First-principles data

HgZn₄SSe₄ (space group No. 160), biaxial ε∥ = -0.5%, (10-10) plane
functional: Stillinger-Weber (force field)
atomic volume: 23.1 Å³ per atom

Rh₃Pt₆Zn₂Cd (space group No. 12)
functional: r2SCAN
atomic volume: 14.8 Å³ per atom

cadmoselite (CdSe), external pressure of 8 GPa
functional: PBEsol+D3
atomic volume: 24.8 Å³ per atom
experimental value: CdSe (P63mc) at ambient pressure: volume = 28.05 Å³/atom (diffraction)

SiF₄ (space group No. 217)
functional: LDA
atomic volume: 13.5 Å³ per atom
experimental value: volume = 15.83 Å³/atom (diffraction)

B₄N₂PAs (space group No. 160)
functional: r2SCAN
atomic volume: 9.2 Å³ per atom

stannite-type Cu₂ZnGeSe₄
functional: SevenNet-l3i5 (machine-learned potential)
atomic volume: 22.5 Å³ per atom
experimental value: volume = 21.73 Å³/atom (diffraction)

rock-salt PbSe (space group Fm-3m)
functional: r2SCAN
atomic volume: 29.5 Å³ per atom
experimental value: volume = 28.67 Å³/atom (298 K, diffraction)

Sr2CdSb2 (space group Cmc21)
functional: PBEsol
atomic volume: 32.6 Å³ per atom

TiCu₂Pt₂ (space group No. 139)
functional: rev-vdW-DF2
atomic volume: 14.2 Å³ per atom

CaRuO₄ (space group No. 88), biaxial ε∥ = -0.5%, (001) plane
functional: r²SCAN+rVV10
atomic volume: 12.6 Å³ per atom

Li₄RaSb₂ (space group No. 166)
functional: PET-MAD-S 1.6 (machine-learned potential)
atomic volume: 25.9 Å³ per atom

B19 TiAu martensite, biaxial ε∥ = +1%, (001) plane
functional: HSE06
atomic volume: 17.1 Å³ per atom
experimental value: unstrained TiAu (Pm-3m): volume = 17.23 Å³/atom (diffraction)

TiIr (space group No. 65)
functional: HSE06
atomic volume: 14.7 Å³ per atom
experimental value: TiIr (P4/mmm): volume = 14.74 Å³/atom (diffraction)

orthorhombic Bi2Se3 (space group Pnma)
functional: HSE06+D3(BJ)
atomic volume: 26.5 Å³ per atom
experimental value: volume = 28.11 Å³/atom (diffraction)

Ca₅As₈ (space group No. 12)
functional: PET-OMAD-S+D3(BJ) (machine-learned potential)
atomic volume: 23.4 Å³ per atom

MgGa₂Se₄ (space group No. 111)
functional: PET-OMAD-S (machine-learned potential)
atomic volume: 24.8 Å³ per atom

KAlS2 (space group I-4m2)
functional: PET-MAD-S 1.6 (machine-learned potential)
atomic volume: 22.6 Å³ per atom

KSbO2 (space group C2/c)
functional: MACE-MPA-0 (machine-learned potential)
atomic volume: 20.0 Å³ per atom

SrLa₂TiO₆ (space group No. 12)
functional: r2SCAN
atomic volume: 14.6 Å³ per atom

K₂ZnSiTe₄ (space group No. 121)
functional: PET-OMat-S+D3(BJ) (machine-learned potential)
atomic volume: 30.5 Å³ per atom

Nb₃Mn₂Pd (space group No. 123)
functional: optB86b-vdW
atomic volume: 15.0 Å³ per atom

Ti₄N₅ (space group No. 87)
functional: PET-OMat-S (machine-learned potential)
atomic volume: 10.3 Å³ per atom

Cs₂BaSrF₆ (space group No. 225)
functional: PET-MAD-S 1.6 (machine-learned potential)
atomic volume: 23.6 Å³ per atom

Ba₂AgGa (space group No. 160)
functional: r²SCAN+rVV10
atomic volume: 40.7 Å³ per atom

ilmenite CdSnO₃
functional: r2SCAN
atomic volume: 13.0 Å³ per atom

WPt₂Ni (space group No. 139)
functional: EAM (force field)
atomic volume: 14.5 Å³ per atom

Sn₂GeSi₉ (space group No. 156)
functional: r²SCAN+rVV10
atomic volume: 22.3 Å³ per atom

Hf₂In₂N (space group No. 166)
functional: r2SCAN
atomic volume: 18.7 Å³ per atom

Mo₂TaVC₄ (space group No. 166)
functional: HSE06
atomic volume: 10.0 Å³ per atom

Ba₄Mg₂Sb₃As (space group No. 8)
functional: mBEEF
atomic volume: 37.2 Å³ per atom

TaPd₂Al (space group No. 123)
functional: r2SCAN
atomic volume: 15.1 Å³ per atom

BaAg₂SnS₂Se₂ (space group No. 5), biaxial ε∥ = -2%, (001) plane
functional: TM
atomic volume: 25.4 Å³ per atom